First-principles data

HfMoO2(PO4)2(001) surface (space group #85)
functional: r2SCAN meta-GGA
ionisation energy: 8.61 eV

ZrAs2O7 (space group P21/c)
functional: r2SCAN meta-GGA
ρ: 3.66 g cm⁻³
energy above the convex hull of competing phases: -30 meV per atom
atomisation energy per atom: 5.18 eV per atom

NaAs4O6I (space group #191)
functional: optB86b-vdW
ρ: 4.18 g cm⁻³
energy above the convex hull of competing phases: 24 meV per atom

KAcTe2 (space group #166)
functional: r²SCAN+rVV10
net magnetic moment μ: 0.00 μB/atom

AcPt2Pb (space group #74)
functional: r²SCAN+rVV10
ρ: 13.78 g cm⁻³
atomisation energy per atom: 5.59 eV per atom
density of states at the Fermi level: 0.517 per eV per atom

40 nm grain size Ag–0.08% Sn with Σ5(310) CSL boundaries
functional: PBE with saddles
Ea of silver at the coverage reached on annealing: 0.327 eV
solute concentration in the grain interior: 0.075 at%
seg. energy: -0.175 eV

LiLa2Os (space group Fm-3m), (110) surface
functional: r²SCAN+rVV10
electron work function: 2.94 eV

B2 TmMg
functional: r2SCAN meta-GGA
mean atomic volume: 26.3 Å³ per atom
lab value: volume = 26.24 Å³/atom (diffraction)

KTO (space group #221)
functional: G0W0 with spin-orbit coupling
calculated band gap: 3.75 eV
lab value: band gap = 3.6 eV (perovskite)

H|Si1Ge1|F at +1% strain with 16.5×10¹² holes per cm²
functional: r2SCAN meta-GGA
gate voltage Vg: -1.38 V
capacitance equivalent thickness: 1.78 nm

GaN: GaN with 1 Mg and 1 Zn added, and 2 Ga and 1 N removed, structure 0bb1c9
functional: PBEsol
energy relative to the initial configuration: -0.60 eV

GaIn3Sb4 under −1% strain
functional: golden rule with model ε(q) on k·p from HSE with spin-orbit coupling, exact exchange interpolated by composition
common logarithm of the Auger coefficient for the direct ehh process: -26.30 cm⁶/s

WS2, doped with 10^20.4 cm⁻³ Ta, grown at 600 °C with anion share 0.6 and 10^−3.5 bar of hydrogen, annealed at 425 °C
functional: r²SCAN
remark: hydrogen from H2 or its compound with the anion, whichever gives it the lower chemical potential
common logarithm of the number of holes per cubic centimeter: 20.40
acceptor ionization energy EA: 0.110 eV
log₁₀(solubility/cm⁻³): 20.43
solute supersaturation Δμ: -0.0164 eV

ThHfAs (space group #139)
functional: r2SCAN meta-GGA
mean atomic volume: 23.6 Å³ per atom

defect chalcopyrite cadmium thiogallate (space group #82)
functional: DFT (PBEsol)
ρ: 4.06 g cm⁻³
lab value: density = 4.03 g/cm³ (defect chalcopyrite)

La2Sb(001) surface (space group #139)
functional: DFT (PBE)
surface energy per unit area: 0.58 J m⁻²

BaBi2O6 (space group #162)
functional: HSE06 hybrid DFT
calculated min. direct gap: 2.89 eV
lab value: band gap = 1.93 eV (PbSb2O6 type)

Dy3Ni6Al2 (space group #229)
functional: r2SCAN meta-GGA
mean atomic volume: 15.7 Å³ per atom
lab value: volume = 16.12 Å³/atom (diffraction)

HfO2: monoclinic HfO2 with 1 Ag, 2 N and 1 H added, and 3 O removed, structure 01d19d
functional: r2SCAN meta-GGA
energy relative to the initial configuration: -0.50 eV

RbHo3Al10C10 (space group #11)
functional: r2SCAN meta-GGA
remark: 4f moments left out
net magnetic moment μ: 0.00 μB/atom

SmCoGe2 (space group #63)
functional: r2SCAN meta-GGA
remark: 4f moments left out
net magnetic moment μ: 0.00 μB/atom

NiAs-type IrSn
functional: DFT (PBE)
mean atomic volume: 19.9 Å³ per atom
lab value: volume = 19.05 Å³/atom (diffraction)

Tl2Zn3Ga4S12(100) surface (space group #82), atoms: as cut
functional: r²SCAN+rVV10
ionisation potential from a semi-local functional: 6.99 eV
electron affinity at the semilocal level: 5.18 eV

cubic BN crystal with 10^19.65 beryllium atoms per cubic centimeter, grown at a temperature of 1700 °C and an anion share of 1
functional: r²SCAN
common logarithm of the number of holes per cubic centimeter: 19.25
solute supersaturation Δμ: -0.119 eV

K8(O2)(PO4)2 (space group C2/m)
functional: r2SCAN meta-GGA
mean atomic volume: 18.0 Å³ per atom

Tm3Cu4Si4 (space group Immm), no spin
functional: r2SCAN meta-GGA
ρ: 7.90 g cm⁻³
density of states at the Fermi level: 0.396 per eV per atom

aluminium phosphate (space group #15)
functional: r2SCAN meta-GGA
heat of formation: -2.84 eV per atom
lab value: AlPO4 (phase not stated): formation enthalpy = -1733.8 kJ/mol (single crystal, 298 K)

BaRh2B2H (space group #107)
functional: r2SCAN meta-GGA
net magnetic moment μ: 0.00 μB/atom

lithium titanyl phosphate (space group #39)
functional: DD-r²SCANH
smallest vertical gap relative to the band gap Eg, both from DD-r2SCANH: 0.44 eV

Si(111) terminated with 2/3 ML CH3 and 1/3 ML SiH3 under −3% strain
functional: LDA
remark: counted from the hydrogen-terminated face
induced surface stress: -0.441 N/m

SrCaPd2 (space group Fm-3m), (110) surface
functional: r2SCAN meta-GGA
electron work function: 2.79 eV

Li4O(OH)2 (space group I4/mmm)
functional: HSE06 hybrid DFT
calculated min. direct gap: 5.71 eV